Simulation summary

crystal & symmetry & system & functional & remark & result & observed \\
\hline
monoclinic ordered Sc0.25Ga0.75N & Cm, No. 8 & N(i), in the growth that favours it most & r2SCAN with HSE06 band edges & - & charge-state +2 formation energy (EF at the VB maximum) 1.31 eV & - \\
hexagonal Hf3V2Ge3 & P63/mcm, No. 193 & - & r2SCAN + spin-orbit coupling & - & magnetic anisotropy energy (MAE) -1.8 meV per magnetic atom & - \\
wurtzite-stannite Cu2CdGeS4 & - & on the r2SCAN structure & G0W0@PBE & - & theoretical Eg 1.54 eV & band gap 2.05 eV (orthorhombic wurtzite-like, quoted from earlier experiment) \\
Ca2IrC & P4/mmm & 193Ir Mössbauer spectrum & DFT-r2SCAN & - & nuclear quadrupole splitting of Ir -13.69 mm/s; Ir-site Vzz -88.8 ×10²¹ V/m²; asymmetry parameter of the electric field gradient at Ir 0.00 & - \\
orthorhombic FePt3 & Cmmm, No. 65 & - & r2SCAN + spin-orbit coupling & - & orbital magnetic moment of iron with spins along c 0.074 Bohr magnetons; m_orb(Fe) for M ∥ b 0.068 Bohr magnetons & - \\
rhombohedral LaNi2Pt & R-3m, No. 166 & - & DFT-r2SCAN & - & Curie transition temperature 71 K; spin wave stiffness D 756 meV Å²; micromagnetic exchange constant 2.1 pJ/m & - \\
triclinic Hf2ON2 & P1, No. 1 & V(N), site 1a at 0.74 0.49 0.95, in the growth that favours it most & r2SCAN with HSE06 band edges & - & formation energy ΔEf with the Fermi level at the center of the bandgap 1.29 eV & - \\
orthorhombic LaCu & Cmcm, No. 63 & - & DFT-r2SCAN & - & La-site Vzz 7.09 ×10²¹ V/m²; asymmetry parameter of the electric field gradient at La 0.54; absolute value of the nuclear quadrupole coupling constant of lanthanum 35.3 MHz; highest NQR transition frequency for La 7.34 MHz; Cu-site Vzz -5.24 ×10²¹ V/m²; asymmetry parameter of the electric field gradient at Cu 0.37 & - \\
monoclinic C8H10Br2MnN4O2 & C2/c, No. 15 & - & r2SCAN + spin-orbit coupling & - & orbital moment of Mn with magnetisation in the [−0.69 0 1] direction 0.009 Bohr magnetons; m_orb(Mn) for M ∥ b 0.005 Bohr magnetons & - \\
Rb2WO4 & C2/m & Ta on W's site, in the growth that favours it most & r2SCAN with HSE06 band edges & further charges may be stable & charge-state 0 formation energy (EF at the VB maximum) 1.44 eV; charge-state -1 formation energy (EF at the VB maximum) 3.94 eV & - \\
monoclinic PbTiO3 & C2/c, No. 15 & Bi(Pb), in the growth that favours it most & r2SCAN with HSE06 band edges & further charges may be stable & formation energy ΔEf with the Fermi level at the center of the bandgap -0.16 eV & - \\
rhombohedral KAuCl2 & R-3m, No. 166 & 197Au Mössbauer spectrum & r2SCAN+rVV10 & - & nuclear quadrupole splitting of Au -4.07 mm/s; Au-site Vzz -38.4 ×10²¹ V/m²; asymmetry parameter of the electric field gradient at Au 0.00 & - \\